DFT results

Q: What does hybrid DFT (HSE06) give for a sheet of CuTe2Br (on the lattice of CuTe2Cl)?
A: The electron affinity is 3.95 eV.

Task: estimate the BLYP result for Pt5InPb (space group P4/mmm, #123).
Answer: density of states within about 0.2 eV of the Fermi level 0.446 states/eV per atom

Q: What does DFT (PBE) give for Rb2PtS2 (space group Immm, #71) (-3.6% uniaxial strain parallel to [100])?
A: The static dielectric constant is 9.3.

Q: What does DFT (PBE) give for MoNbN2 (space group P-6m2, #187) (-1.6% uniaxial strain parallel to [0001])?
A: The volume is 10.3 Å³ per atom.

Q: What does DFT (LDA) give for Na8GaNbO8 (space group C2/m, #12)?
A: The volume is 14.4 Å³ per atom.

Q: What does DFT (LDA) give for Cd3HgSe4 (space group R3m, #160)?
A: The formation energy is -0.45 eV per atom.

Q: What does DFT (PBEsol) give for orthorhombic molybdenum digermanide (uniaxial [100] strain of +3.6%, laterally clamped)?
A: The density of states within about 0.4 eV of the Fermi level is 0.173 states/eV per atom, the energy relative to the unstrained cell is 17.55 meV/atom and the uniaxial stress, positive in tension is 9.804 GPa.

Task: estimate the DFT (PBE) result for Sc5Ni4Ge2Si4 (space group Immm).
Answer: lattice constant a 3.919 Å, lattice constant b 9.151 Å and lattice constant c 13.16 Å

Task: estimate the rev-vdW-DF2 result for stannic iodide (space group P-43m, #215).
Answer: lowest optical phonon at the zone centre (negative if imaginary) 41.00 cm⁻¹

Q: What does DFT (PBEsol) give for In4Al2P3As3 (space group Cm, #8)?
A: The bulk modulus is 67 GPa.

Task: estimate the DFT (PBEsol) result for CuCd4Sb3 (space group P-6m2, #187) (pressure: 1 GPa).
Answer: density of states within about 0.2 eV of the Fermi level 0.436 states/eV per atom

Q: What does DFT (PBEsol) give for NiCu8Pt3 (space group I-4m2, #119)?
A: The computed band gap is 0.00 eV.

Task: estimate the MACE-MPA-0 (machine-learned potential) result for Pd4GeSi3 (space group Pm) (+2% uniaxial strain along [100]).
Answer: energy relative to the unstrained cell 2.702 meV/atom and uniaxial stress, positive in tension 2.810 GPa

Q: What does PET-OMat-S (machine-learned potential) give for scandium monoselenide (space group Fm-3m, #225) (constrained to the ScS lattice)?
A: The shear modulus (Hill average) is 43.11 GPa, the Young's modulus (Hill average) is 117.7 GPa, the elastic constant C11 is 338.0 GPa, the elastic constant C12 is 48.26 GPa and the elastic constant C44 is 13.01 GPa.

Task: estimate the HSE06@PBE result for ZnSnO3 (space group C2/m) (+1.5% uniaxial strain along [001]).
Answer: computed band gap 2.38 eV
As measured, unstrained ZnSnO3 (R-3) has an optical gap of 3.7 eV (at an unstated temperature, by optical absorption).

Task: estimate the SevenNet-0 (machine-learned potential) result for Mn3Ir2Al3 (space group P-6m2) (+1% uniaxial strain along [0001]).
Answer: energy relative to the unstrained cell 0.920 meV/atom and uniaxial stress, positive in tension 1.893 GPa

Task: estimate the DFT (r2SCAN) result for InAl3N4 (space group P-6m2, #187).
Answer: computed band gap 2.55 eV

Q: What does DFT (LDA) give for Na5PF2 (space group P4/mmm, #123) (pressure: 12 GPa)?
A: The density of states within about 0.2 eV of the Fermi level is 0.137 states/eV per atom.

Task: estimate the DFT (PBE) result for Pt2Ni2GeSi3 (space group Pm, #6).
Answer: formation energy -0.52 eV per atom

Q: What does DFT (PBE) give for PdTeSe (space group P2_1/c, #14) (-0.8% uniaxial strain parallel to [001])?
A: The volume is 23.2 Å³ per atom.

Task: estimate the DFT (PBEsol) result for CdZn3S4 (space group P-43m, #215).
Answer: density 4.425 g/cm³, mean distance to the nearest neighbour 2.353 Å, lattice constant a 5.473 Å and mean distance from the S site to its 4 nearest neighbours 2.372 Å

Task: estimate the DFT (r2SCAN) result for Li4Cr2O5 (space group Fddd, #70).
Answer: largest spin moment on one atom 2.750 μB

Q: What does SevenNet-0 (machine-learned potential) give for gadolinium scandium oxide (space group P3m1, #156)?
A: The volume is 13.0 Å³ per atom.
When GdScO3 (Pnma) is measured, the volume is 12.47 Å³/atom (diffraction).

Task: estimate the SCAN result for CsCl-type nickel monosilicide.
Answer: volume 10.8 Å³ per atom
Experiment gives NiSi (Pnma) a volume of 12.10 Å³/atom (diffraction).

Q: What does DFT (PBEsol) give for hexagonal hafnium diboride?
A: The formation energy is -1.10 eV per atom.
In the lab, it shows a formation enthalpy of -80 kcal/mol (298 K).

Q: What does HSE06@PBE give for a two-dimensional (2D) nanosheet of molybdenum(IV) telluride?
A: The electron affinity is 3.27 eV.

Q: What does DFT (PBEsol) give for Y2CdSe4 (space group P3m1, #156) (P3m1 ordering, 50% unlike pairs)?
A: The volume is 32.7 Å³ per atom.

Task: estimate the hybrid DFT (HSE06) result for GeSi5 (space group P3m1, #156).
Answer: computed band gap 1.16 eV

Task: estimate the vdW-DF-cx result for Y2ScInN4 (space group R-3m).
Answer: computed smallest direct gap 1.489 eV

Q: What does DFT (PBE) give for SiGe (space group R-3m, #166) (+2% (0001) biaxial strain)?
A: The lattice constant a is 4.046 Å, the lattice constant c is 19.32 Å, the density is 3.663 g/cm³, the mean distance to the nearest neighbour is 2.435 Å, the shortest distance from Si to its first shell of neighbours is 2.435 Å and the longest distance from Si to its first shell of neighbours is 2.445 Å.

Task: estimate the DFT (PBEsol) result for GeBiSbTe4 (space group I-4m2).
Answer: lowest optical phonon at the zone centre (negative if imaginary) -74.40 cm⁻¹

Q: What does rev-vdW-DF2 give for a two-dimensional (2D) nanosheet of BO2N (uniaxially strained in-plane by +1%, normal to a shortest lattice vector)?
A: The lowest optical phonon at the zone centre (negative if imaginary) is 190.8 cm⁻¹.